r2SCAN meta-GGA predicts that Ru_Fe in α-elemental iron (site fraction 1/32) has a D(E) averaged from about 0.4 eV below to about 0.4 eV above EF of 0.726 states/eV per atom, a spin polarisation near the Fermi level of -26.88 %, a total spin magnetic moment of the cell of 79.43 Bohr magnetons and a largest on-site spin moment of 2.692 Bohr magnetons.
SCAN gives neutral V_Pd in LiPd2Sn (Fm-3m, cubic) (32-atom supercell) a D(E) averaged from about 0.4 eV below to about 0.4 eV above EF of 0.361 states/eV per atom.
SCAN predicts that MnGa4 (Im-3m, cubic) has a D(E) averaged from about 0.4 eV below to about 0.4 eV above EF of 0.255 states/eV per atom and a largest on-site spin moment of 1.836 Bohr magnetons. When it is measured, the ordered moment is 0.8 μB (cubic PtHg4 type, for Mn, 1.5 K, neutron powder diffraction).
DFT (PBE) predicts that Sn_Si (10-fold site) in CoNiSi4 (R-3m, rhombohedral) (6.25% Sn doping) has a D(E) averaged from about 0.4 eV below to about 0.4 eV above EF of 0.198 states/eV per atom.
DFT-LDA predicts that Zr_Hf (next to 4 C and 2 N) in TiHfCN (P4mm, tetragonal) (25% Zr doping) has a D(E) averaged from about 0.4 eV below to about 0.4 eV above EF of 0.269 states/eV per atom.
DFT (PBEsol) gives Ag8O3F (P-3m1, trigonal) a D(E) averaged from about 0.4 eV below to about 0.4 eV above EF of 0.442 states/eV per atom and an energy relative to the composition-weighted average of Ag2F and Ag2O in their P-3m1 forms of -4.041 meV per atom.
DFT (PBE) gives As_Sn in ordered Sn0.25Si0.75 (C2/m, monoclinic) (site fraction 1/8) a D(E) averaged from about 0.4 eV below to about 0.4 eV above EF of 0.203 states/eV per atom.
rSCAN gives ε-Cu3Sn (Pmmn, orthorhombic) a D(E) averaged from about 0.4 eV below to about 0.4 eV above EF of 0.254 states/eV per atom.
DFT-LDA predicts that TiMoTe4 (P-6m2, hexagonal) has a D(E) averaged from about 0.4 eV below to about 0.4 eV above EF of 0.443 states/eV per atom.
r2SCAN meta-GGA predicts that neutral V_Sn in Al3Sn (I4/mmm, tetragonal) (32-atom supercell) has a D(E) averaged from about 0.4 eV below to about 0.4 eV above EF of 0.405 states/eV per atom.
DFT (PBE) predicts that N substituting for O in AgO (P42/mmc) (1 in 16) has a D(E) averaged from about 0.4 eV below to about 0.4 eV above EF of 0.482 states/eV per atom.
DFT (PBEsol) predicts that Co3Ag3Cu3InPd2 (P3m1, trigonal) has a D(E) averaged from about 0.4 eV below to about 0.4 eV above EF of 0.735 states/eV per atom, a spin polarisation near the Fermi level of -51.63 %, a largest on-site spin moment of 1.637 Bohr magnetons and an energy relative to the composition-weighted average of CoAgCuIn and CoAgCuPd in their P3m1 forms of -58.05 meV per atom.
vdW-DF2 predicts that P_O (site 3 of 4) in TiV3O8 (P2/m, monoclinic) (6.25% P doping) has a D(E) averaged from about 0.4 eV below to about 0.4 eV above EF of 0.445 states/eV per atom, a spin polarisation near the Fermi level of 92.27 %, a total spin magnetic moment of the cell of 11 Bohr magnetons and a largest on-site spin moment of 2.105 Bohr magnetons.
PBE+D3(BJ) predicts that neutral Nb_Te (next to 3 Nb) in WNbSe2Te2 (P3m1, trigonal) (24-atom supercell) has a D(E) averaged from about 0.4 eV below to about 0.4 eV above EF of 0.305 states/eV per atom.
DFT (PBE) predicts that neutral v_Ir (site 1 of 2) in VIr3 (I4/mmm, tetragonal) (32-atom supercell) has a D(E) averaged from about 0.4 eV below to about 0.4 eV above EF of 0.881 states/eV per atom.
DFT (PBEsol) gives a neutral Nb-on-Ta antisite (next to 12 Co, 1 Nb and 3 Ti) in TiTa2NbCo8 (P3m1) (36-atom cell) a D(E) averaged from about 0.4 eV below to about 0.4 eV above EF of 1.404 states/eV per atom, a spin polarisation near the Fermi level of -7.46 %, a total spin magnetic moment of the cell of 9.645 Bohr magnetons and a largest on-site spin moment of 0.622 Bohr magnetons.